DFT results

We ran DFT (r2SCAN) on PbAl2Pd2Ir [I4/mmm] and found that its density is 10.50 g/cm³, its cohesive energy is 4.95 eV/atom and its states at Fermi level is 0.245 per eV per atom.
We ran r2SCAN, with faces that a learned potential relaxed and DFT didn't on Zn9SnS10 [C2] and found that its formation energy of a 5 nm particle, from slabs that a learned potential relaxed and DFT didn't is -0.802 eV per atom.
We ran DFT (r2SCAN) on Be3B2O3N2 [R3m] and found that its volume is 6.4 Å³/atom.
When the (0001) surface of NdBeSiBN4 [P31c] is calculated with DFT (r2SCAN) (remark: may be polar), the surface energy is 1.13 J/m2.
When SrYMgTaO6 [P-1] is calculated with a hybrid's calculation of manganese's light (HSE06 ΔSCF on r2SCAN+U's structure, scaled to measurement), the energy of Mn²⁺'s emission is 1.6 eV.
When SnMg22Te24 [P1] is calculated with r2SCAN+rVV10, the net magnetic moment is 0.00 μB/atom.
We ran HSE06+D3 on NaCuCdGeS4 [I-4] and found that its theoretical least direct gap is 2.53 eV, its theoretical band gap with spin-orbit coupling is 2.52 eV, its density is 3.92 g/cm³ and its energy above competing phases is 12 meV/atom.
When the (0001) Mo3CuTe6 surface [P3m1] is calculated with r2SCAN+rVV10, the surface energy is 0.19 J/m2.
We ran DFT (r2SCAN) on Ta2C3 [R-3m] and found that its shear modulus is 122 GPa and its Young's modulus is 320 GPa.
We ran DFT (r2SCAN) on Rh3Bi4 [C2/m] and found that its bulk modulus is 72 GPa.
We ran DFT (r2SCAN) on ZnF2 [Pnma] and found that its theoretical band gap is 4.54 eV. Measurements on ZnF2 (P42/mnm) find a band gap of 7.0 eV.
We ran DFT (r2SCAN) on Ta6W5Sn2 [I4/mmm] and found that its theoretical band gap is 0.00 eV.
We ran DFT (r2SCAN) on the (20-3) Cu2Ac4Te3 surface [C2/m] (remark: perhaps lowered by a distortion) and found that its surface energy is 0.54 J/m2.
When Ir2Pb2O7 pyrochlore is calculated with DFT (r2SCAN), the shear modulus is 105 GPa and the Young's modulus is 263 GPa.
When TiAlLaSrO6 [F-43m] is calculated with DFT (r2SCAN), the hole self-trapping energy is 0.26 eV and the depth of the self-trapped hole's level is 0.97 eV.
We ran r2SCAN+rVV10 on VIn5Hg2K8Te16 [I-4m2] and found that its formation energy is -0.78 eV/atom.
When the (011) PtRhSi2 surface [P21/m] (slab: large) is calculated with RPBE, the adsorption energy of H by RPBE is -0.61 eV, the adsorption energy of S by RPBE is -0.67 eV and the adsorption energy of H less that of S by RPBE is 0.07 eV.
When the (010) Sn3PdO8 surface [Cmmm] is calculated with band alignment in G0W0 (on r2SCAN's bands), the ionisation energy by G0W0 at the most stable face is 8.62 eV and the electron affinity by G0W0 is 6.12 eV.
We ran DFT (r2SCAN) on the (001) Al13Ti7 surface [P4/mmm] and found that its surface energy is 1.60 J/m2.
When YGd3O6 [R-3] is calculated with DFT (r2SCAN), the volume is 15.6 Å³/atom.
When CoLi2O3 [C2/m] is calculated with r2SCAN+U, the shear modulus is 91 GPa and the Young's modulus is 221 GPa.
When the (11-1) surface of Tm2Ru2Sn [C2/c] is calculated with DFT (r2SCAN), the adsorption energy of whole N2 in r2SCAN is -1.78 eV.
We ran DFT (r2SCAN) on Rh3CsO6 [C2/m] and found that its volume is 16.9 Å³/atom.
We ran DFT (r2SCAN) on a neutral aluminum-site vacancy in AlFeN2 [P3m1] (Al-rich) and found that its formation energy is 7.96 eV.
We ran r2SCAN+rVV10 on MoSeCl [P-1] and found that its bulk modulus is 42 GPa.
When Hg3AgPd4 [Cmmm] is calculated with DFT (r2SCAN), the volume is 17.1 Å³/atom.
We ran r2SCAN+rVV10 on Pr12In5As9 [P31m] and found that its energy above competing phases is 28 meV/atom and its states at Fermi level is 0.42 per eV per atom.
We ran r2SCAN+D4 on 3R-WS2 [R3m] and found that its shear modulus is 40 GPa and its Young's modulus is 98 GPa. As measured, WS2 (P63/mmc) has a Young's modulus of 302.4 GPa (monolayer).
We ran r2SCAN+rVV10 on the (001) Ir3ThNaSi3 surface [P4/nmm] and found that its surface energy is 0.40 J/m2.
When Cr3B2O6 [Pnnm] is calculated with hybrid DFT (HSE06), the formation energy is -2.15 eV/atom.
We ran r2SCAN+rVV10 on SnCdP2 [R3m] and found that its net magnetic moment is 0.00 μB/atom.
When Pt11Ge6 [Amm2] is calculated with DFT (r2SCAN), the shear modulus is 36 GPa and the Young's modulus is 101 GPa.